Task: estimate the rev-vdW-DF2 result for a 2D sheet of CaSnF$_2$I$_2$ (P4mm, tetragonal) (2 layers thick) (remark: doubtful).
Answer: electron affinity χ 3.85 eV

Task: estimate the AM05 result for neutral v$_{\mathrm{Ge}}$ in ordered Ge$_{0.5}$Si$_{0.5}$O$_2$ (Cmmm, orthorhombic) (simulation box of 24 atoms) (remark: doubtful: the moment doesn't fit the electron count, so bands are partly filled on this k-mesh).
Answer: calculated widest DOS gap near the Fermi level E$_F$ 2.886 eV and calculated E$_{gap}$ (HOMO-LUMO) 0.000 eV

Q: What does DFT (PBEsol) give for the (001) surface plane of ordered FeGe$_{0.5}$Si$_{0.5}$ (P2$_1$, monoclinic) (4.5 Å thin film)?
A: The DOS near E$_F$ (about ±0.2 eV) is 0.725 states/eV per atom, the spin polarisation in the vicinity of the Fermi level is -32.08 % and the largest single-site spin moment (m$_{max}$) is 1.995 Bohr magnetons.

Q: What does DFT (PBE) give for the (110) surface plane of Hf$_3$TiC$_2$N$_2$ (P4mm, tetragonal) (11.4 Å thin film)?
A: The electron work function is 3.01 eV.

Task: estimate the r2SCAN meta-GGA result for trigonal lithium niobate.
Answer: E$_{form}$ -2.80 eV atom⁻¹
When it is measured, the formation enthalpy is -1338 kJ/mol.

Q: What does DFT-LDA give for a 2D sheet of PAsO$_4$ (Pnma, orthorhombic) (2 layers thick)?
A: The electron affinity χ is 5.05 eV.

Q: What does HSEsol give for the (100) surface plane of ordered Zr$_{0.5}$Ti$_{0.5}$O$_2$ (I-4m2, tetragonal) (7.8 Å thin film)?
A: The calculated direct gap E$_g$,dir is 4.721 eV.
Experimentally, bulk Zr0.5Ti0.5O2 (alloy, Pbcn) has a band gap of 3.65 eV (diffuse reflectance at room temperature).

Q: What does DFT-LDA give for the (10-10) surface plane of Sc$_2$VN$_3$ (P-3m1, trigonal) (10.5 Å thin film)?
A: The electron work function is 3.16 eV.